Simulation summary

When Cs2KRhCl6 in Fm-3m is calculated with PET-MAD-S 1.6 (machine-learned potential), the compression modulus is 21 GPa.
When Pt3Cd in Pm-3m (-1.6% biaxial strain in the (001) plane) is calculated with HSE, the calculated band gap is 0.00 eV.
We ran r²SCAN on Cl1 Cs1 F6 in No. 166 and found that its lowest ω_opt(Γ) (< 0 if imaginary) is 42.49 cm⁻¹, its mean electronic dielectric constant ε_∞ is 2.318, its long-wavelength refractive index n_∞ averaged over polarisation directions is 1.522 and its double refraction (n_e − n_o) is 0.005.
Experimentally, Mn1 O6 Sr2 W1 (P21/c) has an ordered moment of 4.54 μB (for Mn, 2.4 K, neutron powder diffraction). When Mn1 O6 Sr2 W1 in No. 87 is calculated with GGA-PBEsol (remark: not the ground state), the C11 is 122.9 GPa, the C12 is -33.74 GPa, the C13 is 61.36 GPa, the C33 is 165.8 GPa, the C44 is -1.54 GPa and the maximum local spin moment is 3.730 μ_B.